Calculated properties

HSE06 gives NbRh2 (P63/mmc) a computed band gap of 0.00 eV. HSE06 gives VWSb4 (Cm) a computed band gap of 0.00 eV. PBEsol predicts that Cu2O (Pn-3m) (uniaxially strained by +3% along [110]) has a computed band gap of 0.53 eV. As measured, unstrained Cu2O (cubic, Pn-3m) has a band gap of 2.17 eV (298 K). PBEsol gives Ga2Al2N3As (P3m1) a computed band gap of 0.00 eV. HSE06 predicts that In3Ga2P3Bi2 (R3m) has a computed band gap of 0.00 eV. r2SCAN predicts that ScAgCuIn (F-43m) (+2% biaxial strain in the (001) plane, other dimensions held) has a computed band gap of 0.00 eV. DD-RSH-CAM predicts that chalcopyrite MgSiAs2 has a computed band gap of 1.84 eV. Measurements on it find a band gap of 1.83 eV. HSE06 predicts that MgBeZn4S6 (P3m1) has a computed band gap of 3.70 eV. LDA gives Na2Li2SnO4 (C2/m) a computed band gap of 2.11 eV. PBEsol predicts that Mg3TaPd4 (P4/mmm) (in the Mg3HfPd4 lattice) has a computed band gap of 0.00 eV. LDA predicts that TaIrGe (P-62m) (on the lattice of TaNiGe) has a computed band gap of 0.00 eV. When unstrained TaIrGe (cubic half-Heusler (LiAlSi-type), F-43m) is measured, the band gap is 1.64 eV (ceramic, 300 K, UV-vis diffuse reflectance). M05-2X predicts that PbSnS2 (Amm2) has a computed band gap of 3.04 eV. In experiments on PbSnS2 (Pnma), the optical gap is 1.05 eV. HSE06 gives hexagonal diamond Si ((11-20) biaxial strain, ε∥ = +2%, ε⊥ = 0) a computed band gap of 0.91 eV. In the lab, unstrained Si (4-layer polytype, P63/mmc) shows a band gap of 1.2 eV (optical transmission). HISS+SOC gives LaAgAl6 (P4/mmm) (in the SrAgAl6 lattice) a computed band gap of 0.00 eV. MN12-SX gives GeSiO4 (Cmmm) ((010) biaxial strain, ε∥ = +1.6%, ε⊥ = 0) a computed band gap of 4.75 eV. r2SCAN predicts that Cu2TiSTe2 (C2/m) (on the lattice of Cu2ZrSTe2) has a computed band gap of 0.24 eV.